At the GFN1-xTB (tight binding) level, WMo3S4Se4 (P3m1) (+2% biaxial strain in the (0001) plane) (remark: doubtful: it relaxed to a cell whose proportions differ from the given one's by over 8%) shows a m_h* (harmonic average over directions) of 1.183 m0, a strain energy per atom of 8.087 meV per atom and an average in-plane stress (σ_xx + σ_yy)/2 (tensile > 0) of 3.395 GPa.

At the DFT (PBE) level, InScSi2O7 (C2) shows a θ_D from the mean sound velocity of 579.3 K.

According to DFT-LDA, NaInO₂ (R-3m) has a lowest zone-center optical phonon frequency (negative if imaginary) of -115.5 1/cm.

At the DFT-LDA level, GaBP₂ (P-6m2) shows a volume per atom of 19.9 A^3/atom.

According to PET-OMAD-S (machine-learned potential), K₂AgBi (Cmcm) (+1.5% uniaxial strain along [100]) has a strain energy per atom of 0.757 meV per atom and a uniaxial stress (tension positive) of 0.453 GPa.

At the DFT (PBE) level, Fe₃Co₄Ni₅ (Pmm2) (+3.6% shear strain between [001] and [010]) shows a density of states N(E) averaged over approximately E_F ± 0.4 eV of 0.829 states/eV per atom, a spin polarization P close to the Fermi level of -50.49 % and a largest single-site spin moment (m_max) of 2.724 μB.

According to DFT (PBEsol), InScAl₂Sb₄ (Pmm2) has a volume per atom of 32.0 A^3/atom.

In experiments on Fe3Si (Fm-3m), the formation enthalpy is -103 kJ/mol (at 298 K, by metal solution calorimetry). According to DFT (PBEsol), Fe3Si (Pm-3m) has an E_form of -0.30 eV per atom.